Computed values

MVS run on TaCr₃Ag₂S₈ [No. 166], parallel spin alignment finished: maximum spin magnetic moment on a single atom = 3.106 Bohr magnetons
DFT-HSE06 run on PbNiNa₂O₄ [No. 10] finished: maximum spin magnetic moment on a single atom = 1.745 Bohr magnetons
LDA+U run on Fe₃Sr₃Si₂SbO₁₄ [No. 150], parallel spin alignment finished: maximum spin magnetic moment on a single atom = 3.693 Bohr magnetons; vs lab value: Fe3Sr3Si2SbO14 (P321): ordered moment 4.31 μB (for Fe, 1.8 K, neutron powder diffraction)
DFT-HSE06 run on Li14MnCuO9 [P3] finished: maximum spin magnetic moment on a single atom = 3.937 Bohr magnetons
DFT-HSE06 run on Am₂O₂BrCl [No. 99] finished: maximum spin magnetic moment on a single atom = 5.974 Bohr magnetons
HSE06+D3(BJ) run on Pt₂Zr₂VS₁₀ [No. 164] finished: maximum spin magnetic moment on a single atom = 1.204 Bohr magnetons
DFT-r2SCAN run on VNa₂S₂F [No. 12], under +2.25% shear between [010] and [100] finished: maximum spin magnetic moment on a single atom = 1.663 Bohr magnetons
DFT-HSE06 run on VCr₂CdO₆ [No. 146], +1% axial strain in the [11-20] direction finished: maximum spin magnetic moment on a single atom = 2.616 Bohr magnetons
DFT-HSE06 run on CrMgF₅ [No. 15], fixed MnCrF₅ cell finished: maximum spin magnetic moment on a single atom = 2.867 Bohr magnetons
PBE0 run on CuGeF₄ [No. 15] finished: maximum spin magnetic moment on a single atom = 0.826 Bohr magnetons
HLE16 run on MgNiO2 [Pmmm] finished: maximum spin magnetic moment on a single atom = 1.313 Bohr magnetons
DFT-r2SCAN run on Sn₄V [No. 121], [100] axis strained by +2%, remaining dimensions unchanged (remark: doubtful) finished: maximum spin magnetic moment on a single atom = 1.987 Bohr magnetons
DFT-PBEsol run on SnVO₄ [No. 26] finished: maximum spin magnetic moment on a single atom = 0.851 Bohr magnetons
PBEsol+SOC run on PbReF6 [R-3m] finished: maximum spin magnetic moment on a single atom = 2.342 Bohr magnetons, largest orbital moment magnitude on any atom = 0.125 Bohr magnetons
DFT-r2SCAN run on wolframite-type MoNiO₄, (001) biaxial strain, ε = -1% finished: maximum spin magnetic moment on a single atom = 1.629 Bohr magnetons, strain-induced change in total energy = 2.131 meV/atom, mean biaxial stress (tension positive) = -2.959 GPa; vs lab value: unstrained MoNiO4 (C2/m): ordered moment 1.45 μB (for Ni, 1.5 K, neutron powder diffraction)
DFT-HSE06 run on Mn₆S₄SeTe [No. 8], fixed Cd₆S₄SeTe cell finished: maximum spin magnetic moment on a single atom = 4.668 Bohr magnetons
DFT-PBEsol run on SrCaNi4F12 [C2/m], +2% biaxial strain in the (001) plane finished: maximum spin magnetic moment on a single atom = 1.694 Bohr magnetons, strain-induced change in total energy = 2.598 meV/atom, mean biaxial stress (tension positive) = 1.851 GPa
DFT-r2SCAN run on V₅S₈ [No. 12], +1.5% biaxial strain parallel to (100), zero out-of-plane strain finished: maximum spin magnetic moment on a single atom = 1.982 Bohr magnetons, strain-induced change in total energy = 4.340 meV/atom, mean biaxial stress (tension positive) = 2.681 GPa; vs lab value: unstrained V5S8 (C2/m): ordered moment 1.5 μB (for V, neutron diffraction)
DFT-PBEsol run on VIn₂F₆ [No. 12], spins antiparallel between neighbouring (010) planes finished: maximum spin magnetic moment on a single atom = 1.023 Bohr magnetons, total energy referenced to the ferromagnetically initialised calculation = 8.73 meV per V atom
DFT-r2SCAN run on Sn₂CoAu₄S₇ [No. 5] (remark: not the ground state) finished: maximum spin magnetic moment on a single atom = 2.363 Bohr magnetons
HSEsol run on Cu2CoSnSe4 [I-42m] finished: maximum spin magnetic moment on a single atom = 2.495 Bohr magnetons
optB88-vdW run on beta-CrPO₄, spins antiparallel between neighbouring (001) planes finished: maximum spin magnetic moment on a single atom = 2.715 Bohr magnetons; vs lab value: CrPO4 (β, CrVO4 type, Cmcm): ordered moment 2.5 μB (for Cr, neutron diffraction)
DFT-PBEsol run on Fe₂K₆O₅ [No. 8], +0.8% axial strain in the [001] direction finished: maximum spin magnetic moment on a single atom = 3.181 Bohr magnetons, strain-induced change in total energy = 0.087 meV/atom, uniaxial normal stress (compression negative) = 0.270 GPa
DFT-PBEsol run on ZnCoSr₂O₂Se₂ [No. 156] finished: maximum spin magnetic moment on a single atom = 2.194 Bohr magnetons
DFT-r2SCAN run on MnPb₂O₃ [No. 164], fixed Ba₂MnO₃ cell finished: maximum spin magnetic moment on a single atom = 4.566 Bohr magnetons
LAK run on BaNiS2O8 [R-3], on the lattice of BaNiSe2O8 finished: maximum spin magnetic moment on a single atom = 1.777 Bohr magnetons
DFT-HSE06 run on VSn₃S₂Se₆ [No. 156] finished: maximum spin magnetic moment on a single atom = 1.441 Bohr magnetons
vdW-DF-cx run on gillespite-type CrSrSi₄O₁₀ finished: maximum spin magnetic moment on a single atom = 3.641 Bohr magnetons
PBE0 run on NaMnO2 [P-1], on the lattice of AgMnO2 finished: maximum spin magnetic moment on a single atom = 3.714 Bohr magnetons; vs lab value: unstrained NaMnO2 (P-1): ordered moment 2.92 μB (for Mn, neutron powder diffraction)
PBEsol+U run on UCs₂Cl₆ [No. 164] finished: maximum spin magnetic moment on a single atom = 2.057 Bohr magnetons
LDA+U run on Rb3CrO4 [I-42m], on the lattice of K3CrO4 finished: maximum spin magnetic moment on a single atom = 1.016 Bohr magnetons
WC run on GdF₃ [No. 176] finished: maximum spin magnetic moment on a single atom = 6.923 Bohr magnetons